FeCu4S4 (I-42m) (+3% uniaxial strain along [001]) was studied in r²SCAN, where its average volume per atom equals 17 Å^3/atom.
WMo2Se2Te4 (P3m1) (+2% biaxial strain in the (0001) plane) was studied in LDA, where its average volume per atom equals 24 Å^3/atom.
Within optB86b-vdW, Ti6ZnSb2 (P-62m, No. 189) is found to have an average volume per atom of 18 Å^3/atom.
Within r2SCAN+D4, Lu2O2Te (P-3m1, No. 164) (+1% biaxial strain in the (10-10) plane) is found to have an average volume per atom of 18 Å^3/atom.
Within BEEF-vdW, TiTaO4 (I41md, No. 109) is found to have an average volume per atom of 12 Å^3/atom.
Within PET-OMAD-S (machine-learned potential), RbSrMg4 (F-43m, No. 216) is found to have an average volume per atom of 33 Å^3/atom.
Within PET-MAD-S 1.6 (machine-learned potential), Ta3AlC2 MAX phase is found to have an average volume per atom of 13 Å^3/atom. When it is measured, the volume is 13.32 Å³/atom (293 K, diffraction).
Within HISS, MgScAgNi (F-43m) is found to have an average volume per atom of 17 Å^3/atom.
Cu4Co4Pt2MnNi (I4/mmm, No. 139) was studied in r²SCAN, where its average volume per atom equals 12 Å^3/atom.
Within r²SCAN, Pt4Au (C2/m) is found to have an average volume per atom of 16 Å^3/atom.
NiCuGe (Amm2, No. 38) was studied in r²SCAN, where its average volume per atom equals 14 Å^3/atom.
Within AM05, SrCaNI (R-3m, No. 166) is found to have an average volume per atom of 24 Å^3/atom.
NaIrS2 (P63/mmc, No. 194) was studied in r²SCAN, where its average volume per atom equals 18 Å^3/atom.
GaAlN2 (R3m) (-1% biaxial strain in the (0001) plane) was studied in r²SCAN, where its average volume per atom equals 11 Å^3/atom.
Within HSE, Ta2VMo2 (R-3m) is found to have an average volume per atom of 16 Å^3/atom.
Ru3CuAl4 (P4/mmm, No. 123) was studied in GGA-PBEsol, where its average volume per atom equals 13 Å^3/atom.
Mg3ZnSe4 (I-42m, No. 121) was studied in r²SCAN, where its average volume per atom equals 25 Å^3/atom.
MgS (P42/mnm, No. 136) was studied in r²SCAN, where its average volume per atom equals 24 Å^3/atom. As measured, MgS (Fm-3m) has a volume of 17.61 Å³/atom (diffraction).
AlB4P4Sb (I-4) was studied in r²SCAN, where its average volume per atom equals 14 Å^3/atom.
Zn2InN (R-3m) was studied in r²SCAN, where its average volume per atom equals 15 Å^3/atom.
W2Ru3Ir3 (P-6m2, No. 187) was studied in HSE, where its average volume per atom equals 14 Å^3/atom.
Within r²SCAN, SrPbS2 (R-3m, No. 166) is found to have an average volume per atom of 27 Å^3/atom.
Within r²SCAN, Cs6B2AsP3 (P1, No. 1) is found to have an average volume per atom of 38 Å^3/atom.
Within PET-OMAD-S (machine-learned potential), InGa3Al2As6 (Cm, No. 8) is found to have an average volume per atom of 24 Å^3/atom.
Fr2KI3 (P-3m1) was studied in r2SCAN+D3(BJ), where its average volume per atom equals 54 Å^3/atom.
Within r²SCAN, C38-type MnAlGe (-2% uniaxial strain along [001]) is found to have an average volume per atom of 15 Å^3/atom. Experimentally, unstrained MnAlGe (P4/nmm) has a volume of 15.15 Å³/atom (diffraction).
Within r2SCAN+rVV10, TaRuNiAl (F-43m, No. 216) is found to have an average volume per atom of 14 Å^3/atom.
α-cristobalite GeO2 (P41212) (+1% biaxial strain in the (110) plane) was studied in LDA, where its average volume per atom equals 14 Å^3/atom. When unstrained GeO2 (P42/mnm) is measured, the volume is 9.21 Å³/atom (diffraction).
Within optB88-vdW, HfZrTa2N4 (Pmm2) is found to have an average volume per atom of 11 Å^3/atom.
Within HSEsol, RuAl2 (Fddd) is found to have an average volume per atom of 13 Å^3/atom.
Within PET-OMAD-S (machine-learned potential), In5GaS8 (I-4, No. 82) is found to have an average volume per atom of 23 Å^3/atom.
Sr3La3AlGa2Si3 (C2) was studied in HSE, where its average volume per atom equals 28 Å^3/atom.